Calculated properties

α-ZrSi (Pnma), (100) surface, 10.4 Å film
functional: DFT (LDA)
density of states within about 0.2 eV of the Fermi energy: 0.556 states/eV per atom

rhombohedral Bi2Te3, sheet, 2 layers thick
functional: PBEsol+D3(BJ)
CBM depth below vacuum: 4.58 eV
measured: Bi2Te3 (R-3m): electron affinity 5.2 eV

beta-Ga2O3 (C2/m), (100) surface, 18.2 Å film
functional: DFT-PBEsol
CBM depth below vacuum: 5.16 eV
measured: electron affinity 4 eV (single crystal, (100) face, photoemission spectroscopy)

ReTaS4 (Pm), sheet, layer number N = 1
functional: optB86b-vdW
IP: 5.87 eV

(110) ZnMg2 surface (C2/c), film 8.6 angstroms in thickness
functional: DFT-PBE
avg. NN distance r_NN: 2.882 Å
film thickness (nucleus to nucleus): 7.697 Å
shortest interatomic contact: 2.806 Å

(100) tetragonal ZrOS surface (P4/nmm), film 10.7 angstroms in thickness
functional: DFT-PBEsol
IP: 5.87 eV

Ge4Si3C (Cm)
functional: DFT (LDA)
density of states within about 0.2 eV of the Fermi energy: 0.123 states/eV per atom

(010) ordered Ge0.5Sn0.5O2 surface (Cmmm), film 9.8 angstroms in thickness
functional: HSE06@PBE
computed minimum direct band gap: 2.502 eV

(010) AlIn2P3 surface (Cc), film 6.1 angstroms in thickness
functional: HSE06@PBE
computed VBM–CBM gap: 1.18 eV

(0001) 4H-Ge surface, hydrogen-terminated film, 20.0 Å thick
functional: DFT-HSE06
IP: 4.63 eV

(11-20) ordered In0.5Ga0.5As0.5Sb0.5 surface (R3m), film 4.4 angstroms in thickness
functional: PBEsol+D3(BJ)
computed minimum direct band gap: 1.465 eV

(100) LaSi surface (Cmcm), film 4.6 angstroms in thickness
functional: SevenNet-l3i5 (machine-learned potential)
specific surface energy: 0.86 J m-2